Computed values

With rev-vdW-DF2, we obtain for 3R-GaSe (+1.6% uniaxial strain along [1-100]) a computed bandgap energy of 0.5 eV. Measurements on unstrained GaSe (R3m) find a band gap of 2.01 eV (295 K, photoluminescence peak).
Calculations on Ba3OS2 [P-3m1] (P-3m1 order with 17% unlike pairs) with PBEsol+D3 yield a computed bandgap energy of 2.0 eV.
With r²SCAN+SOC, we obtain for ZrRuOsAl [F-43m] a computed bandgap energy of 0.0 eV.
With r2SCAN, we obtain for Na2MnTeO6 [R3] (spins alternating (0001) planes) a computed bandgap energy of 2.3 eV.
Calculations on TaHf2S2Se4 [Cm] with HSE06+D3(BJ) yield a computed bandgap energy of 0.0 eV.
Calculations on SrO4 [C2/c] with PBEsol yield a computed bandgap energy of 0.0 eV.
Calculations on CrPt2Al4 [R-3m] with HSE06 yield a computed bandgap energy of 0.0 eV.
Calculations on SrPbSn2O6 [I-42m] (+3% biaxial strain in the (100) plane) with LDA yield a computed bandgap energy of 1.1 eV.
With WC, we obtain for Pd2CdIn5 [Amm2] a computed bandgap energy of 0.0 eV.
With AM05, we obtain for TiTa3 [Fm-3m] a computed bandgap energy of 0.0 eV.
With PBEsol, we obtain for YPd2Zn [Pmma] a computed bandgap energy of 0.0 eV.
With GW (G₀W₀@PBE), we obtain for MgHgCdS3 [P3m1] a computed bandgap energy of 1.3 eV.
Calculations on ordered GeSe0.75Te0.25 [Pm] (+1.6% uniaxial strain along [010]) with DD-r²SCANH yield a computed bandgap energy of 1.0 eV.
With HSE06, we obtain for SnBi4S7 [Cm] a computed bandgap energy of 1.1 eV.
Calculations on In4BiS3 [I4/mmm] (at 1.5 GPa) with r2SCAN yield a computed bandgap energy of 0.0 eV.
Calculations on NbAlMo6 [P4/mmm] (+4.5% biaxial strain in the (001) plane) with HSE06 yield a computed bandgap energy of 0.0 eV.
With MS0, we obtain for HfS2 [R-3m] a computed bandgap energy of 1.4 eV. When HfS2 (P-3m1) is measured, the band gap is 1.9 eV.
Calculations on TaRh2B4 [Immm] with LDA (VWN) yield a computed bandgap energy of 0.0 eV.
With r2SCAN, we obtain for Mn3NiSi4 [R3] a computed bandgap energy of 0.0 eV.
Calculations on Mg4ZnSeTe4 [I-4m2] (on the lattice of Cd4ZnSeTe4) with r²SCANh yield a computed bandgap energy of 2.8 eV.
With PBEsol, we obtain for SrCu [R-3m] (+1.5% biaxial strain in the (0001) plane) a computed bandgap energy of 0.0 eV.
With HSE06, we obtain for Sn2Cd2Se3Te [C2/m] (at 1.5 GPa) a computed bandgap energy of 0.0 eV.
Calculations on Ta2V4FeIr [Pm] (+1% uniaxial strain along [010]) with r2SCAN yield a computed bandgap energy of 0.0 eV.
With PBEsol0, we obtain for Hf4SnS9Se [P3m1] (at 4 GPa) a computed bandgap energy of 1.7 eV.
Calculations on PbSnTeSe [Pmm2] (-1.5% uniaxial strain along [100], other dimensions held) with CAM-B3LYP yield a computed bandgap energy of 2.6 eV.
Calculations on PbZrO3 [Amm2] (+4.5% shear strain between [100] and [010]) with GW (G₀W₀@HSE06) yield a computed bandgap energy of 4.0 eV.
With HSE12, we obtain for Rh5Al3 [Cmmm] (+2% biaxial strain in the (010) plane) a computed bandgap energy of 0.0 eV.
With r²SCAN+D3(BJ), we obtain for Hf4Ni4BiSb3 [Pmm2] a computed bandgap energy of 0.0 eV.
Calculations on CoNi3SiGe [P3m1] with MS2 yield a computed bandgap energy of 0.0 eV.
With DD-RSH-CAM, we obtain for GeH3BCl5PPb [P21/m] (at 1 GPa) a computed bandgap energy of 3.3 eV.
With v2-sregTM, we obtain for Cu2CoAl3 [P4/mmm] a computed bandgap energy of 0.0 eV.
Calculations on LiCa2RuO6 [I4/m] (-0.8% uniaxial strain along [110]) with PBEsol+DMFT yield a computed bandgap energy of 0.0 eV.